First-principles data

Q: What does DFT-r2SCAN give for Hf$_{3}$CoPt$_{2}$Sn$_{3}$ in Imm2, orthorhombic (remark: the magnetic order is undecided)?
A: The largest atomic moment is 0.74 μB, the magnetisation is 0.04 T, the size of the spin polarisation at Fermi level is 61 % and the lead of parallel spins over the best other order is 0.0 meV per magnetic atom.

Task: estimate the DFT-r2SCAN result for Hf$_{3}$Os$_{2}$Au$_{2}$ in P4/mmm, tetragonal (remark: the magnetic order is undecided).
Answer: largest atomic moment 0.16 μB, magnetisation 0.01 T and lead of parallel spins over the best other order -1 meV per magnetic atom

Task: estimate the DFT-r2SCAN result for ZrPtIn in F-43m, cubic.
Answer: largest atomic moment 0.33 μB, magnetisation 0.17 T, size of the spin polarisation at Fermi level 81 % and lead of parallel spins over the best other order 22 meV per magnetic atom

Q: What does DFT-r2SCAN give for K2InCr2HfS8 in C2/m (remark: the magnetic order is undecided)?
A: The largest atomic moment is 2.69 μB, the magnetisation is 0.17 T, the size of the spin polarisation at Fermi level is 91 % and the lead of parallel spins over the best other order is 0.0 meV per magnetic atom.

Q: What does r²SCAN+rVV10 give for Mg$_{7}$Hg$_{6}$MoTe$_{13}$I in R3, rhombohedral?
A: The largest atomic moment is 3.08 μB, the magnetisation is 0.00 T, the size of the spin polarisation at Fermi level is 0.00 % and the lead of parallel spins over the best other order is -13 meV per magnetic atom.

Task: estimate the DFT-r2SCAN result for hexagonal Sc$_{3}$In.
Answer: largest atomic moment 0.46 μB, magnetisation 0.24 T, size of the spin polarisation at Fermi level 80 % and lead of parallel spins over the best other order 12 meV per magnetic atom
As measured, it has an ordered moment of 0.066 μB (for Sc, magnetisation) and a saturation moment per atom of 0.0338 μB.

Q: What does r²SCANh give for CaMn$_{2}$O$_{4}$ in Fddd, orthorhombic?
A: The largest atomic moment is 3.25 μB, the magnetisation is 0.00 T and the lead of parallel spins over the best other order is -64 meV per magnetic atom.
In experiments on CaMn2O4 (orthorhombic, Pbcm), the ordered moment is 3.6 μB (for Mn, 4.2 K).

Task: estimate the r²SCAN+U result for Co8OsO4(SO4)7 in Cmm2 (remark: the magnetic order is undecided).
Answer: largest atomic moment 2.62 μB, magnetisation 0.21 T and lead of parallel spins over the best other order -3.3 meV per magnetic atom

Task: estimate the DFT-r2SCAN result for Dy$_{3}$NiPd in C2/m, monoclinic (remark: 4f moments left out).
Answer: largest atomic moment 0.08 μB, magnetisation 0.04 T, size of the spin polarisation at Fermi level 6 % and lead of parallel spins over the best other order 9 meV per magnetic atom

Task: estimate the DFT-r2SCAN result for low-temperature phase manganese bismuthide.
Answer: largest atomic moment 4.13 μB, magnetisation 0.95 T, size of the spin polarisation at Fermi level 24 % and lead of parallel spins over the best other order 98 meV per magnetic atom
In experiments on MnBi (P63/mmc), the ordered moment is 3.8 μB (NiAs type, powder, for Mn, 293 K, magnetic form factor extrapolated to zero scattering vector, neutron diffraction) and the saturation magnetisation is 0.779 T (NiAs type, 290 K).

Task: estimate the DFT-r2SCAN result for MnFeH$_{4}$ in P1, triclinic.
Answer: largest atomic moment 3.69 μB, magnetisation 0.09 T and lead of parallel spins over the best other order -140 meV per magnetic atom

Task: estimate the r²SCAN+U result for GeMo$_{31}$O$_{47}$N in P1, triclinic.
Answer: largest atomic moment 1.71 μB, magnetisation 0.01 T and lead of parallel spins over the best other order -153 meV per magnetic atom

Task: estimate the DFT-r2SCAN result for Mn$_{2}$Al$_{2}$Si in P4/nmm, tetragonal.
Answer: largest atomic moment 2.56 μB, magnetisation 0.84 T, size of the spin polarisation at Fermi level 33 % and lead of parallel spins over the best other order 4 meV per magnetic atom

Q: What does DFT-r2SCAN give for Y$_{7}$Ir$_{16}$AsO$_{48}$ in Cm, monoclinic (remark: the magnetic order is undecided)?
A: The largest atomic moment is 0.61 μB.

Q: What does DFT-r2SCAN give for MgCo$_{10}$Zn$_{4}$Si$_{5}$ in I4/m, tetragonal?
A: The largest atomic moment is 0.64 μB, the magnetisation is 0.00 T and the size of the spin polarisation at Fermi level is 0.00 %.

Q: What does DFT-r2SCAN give for Zr$_{2}$TiVN$_{4}$ in R-3m, rhombohedral?
A: The largest atomic moment is 1.63 μB, the magnetisation is 0.00 T, the size of the spin polarisation at Fermi level is 0.00 % and the lead of parallel spins over the best other order is -222.8 meV per magnetic atom.